When intermetallic Re3Fe3Pd2 (Amm2, #38) is calculated with LAK, the net magnetic moment μ is 0.93 μB per atom.
When Zr2Ti2CrN5 (Immm) (+4.5% uniaxial strain along [100]) is calculated with GGA-PBEsol, the net magnetic moment μ is 0.27 μB per atom.
When Cr2NF2Cl (Pmmm) is calculated with GGA-PBE, the net magnetic moment μ is 0.78 μB per atom.
When iron cobalt boride (FeCoB2) (P2_1/m, #11) (+2.4% shear strain between [100] and [010]) is calculated with GGA-PBEsol, the net magnetic moment μ is 0.25 μB per atom.
When iron chromium silicide (FeCrSi2) (P2_1, #4) (+3% uniaxial strain along [100], other dimensions held) is calculated with GGA-PBE, the net magnetic moment μ is 0.35 μB per atom.
We ran PBE+U on Cs2Mn3GeF12 (R-3m, #166) and found that its net magnetic moment μ is 0.28 μB per atom.
We ran PBE+U on rubidium sodium manganese oxide (Rb2Na4Mn2O5) (P4_2/mnm, #136) and found that its net magnetic moment μ is 0.00 μB per atom.
When intermetallic CaMg4Mn (P-6m2, #187) is calculated with GGA-PBEsol, the net magnetic moment μ is 0.65 μB per atom.
We ran r2SCAN+rVV10 on CdI2-type iron dibromide and found that its net magnetic moment μ is 1.33 μB per atom. As measured, it has a saturation moment per atom of 1.416 μB (in a saturating field, 4.2 K, magnetization above the metamagnetic transition at 3.15 T).
When intermetallic Fe6CoPd (Amm2, #38) (+2.25% shear strain between [100] and [010]) is calculated with GGA-PBEsol, the net magnetic moment μ is 2.24 μB per atom.
When intermetallic NiFe (Cm, #8) is calculated with GGA-PBE, the net magnetic moment μ is 1.63 μB per atom. Measurements on Fe0.5Ni0.5 (alloy, Fm-3m) find a saturation moment per atom of 1.56 μB (single crystal, 300 K, disordered, volume magnetization).
When CuCo2O4 (R3m) (+2% uniaxial strain along [0001]) is calculated with GGA-PBEsol, the net magnetic moment μ is 0.15 μB per atom.
We ran revPBE+U on cerium hexaboride (Pm-3m, #221) and found that its net magnetic moment μ is 0.11 μB per atom.
We ran RPBE on intermetallic Fe2RhCoAl4 (P4/mmm, #123) and found that its net magnetic moment μ is 0.15 μB per atom.
We ran LDA on intermetallic Fe2PtCo9 (P4/mmm, #123) (remark: doubtful) and found that its net magnetic moment μ is 1.42 μB per atom.
We ran GGA-PBEsol on V2GeO4F2 (Pnma, #62) (-1% biaxial strain in the (100) plane) and found that its net magnetic moment μ is 0.44 μB per atom.